Simulation summary

compound & space group & experiment & method & band gap by QSGW with the vertex [eV] & least direct gap by QSGW with the vertex [eV] \\
\hline
orthorhombic KMg$_4$P$_3$ & Cmcm & - & QSGW with the vertex & 2.96 & 2.96 \\
rhombohedral molybdenum(IV) selenide & R3m & MoSe2 (2H, P63/mmc): smallest direct gap = 1.6 eV; MoSe2 (R3m): optical gap = 1.54 eV (nanostructure, 1 layer, photoluminescence) & QSGW with the vertex & 1.05 & 1.94 \\
orthorhombic Mg$_2$CdZn$_2$S$_5$ & Pmm2 & - & QSGW with the vertex & 3.92 & 3.92 \\
Li2Mo3S4 & P1 & - & QSGW with the vertex & 2.06 & 2.16 \\